DFT-HSE06 run on Ag₂CuPSe₄ [No. 82] finished: calculated energy gap = 1.28 eV
DFT-r2SCAN run on MgPRh₂ [No. 62] finished: B_0 = 165 GPa
DFT-r2SCAN run on Al₄CoGe₂Y₂ [No. 139] finished: formation energy per atom = -0.68 eV/atom
r2SCAN+rVV10 run on Pb3TiO5 [P21] finished: G = 24 GPa, modulus of elasticity = 58 GPa
DFT-r2SCAN run on (110) Ni₇Tc surface [No. 225] finished: surface energy γ = 2.45 J/m^2
DFT-r2SCAN run on Ge₃Ti₃V₂ [No. 193] finished: G = 90 GPa, modulus of elasticity = 224 GPa
r2SCAN+rVV10 run on beta-gallium(III) selenide [No. 9] finished: atomic volume = 24.6 Å³/atom; vs lab value: volume = 24.56 Å³/atom (diffraction)
DFT-r2SCAN run on In₂N₃Ti₅ [No. 166] finished: formation energy per atom = -1.35 eV/atom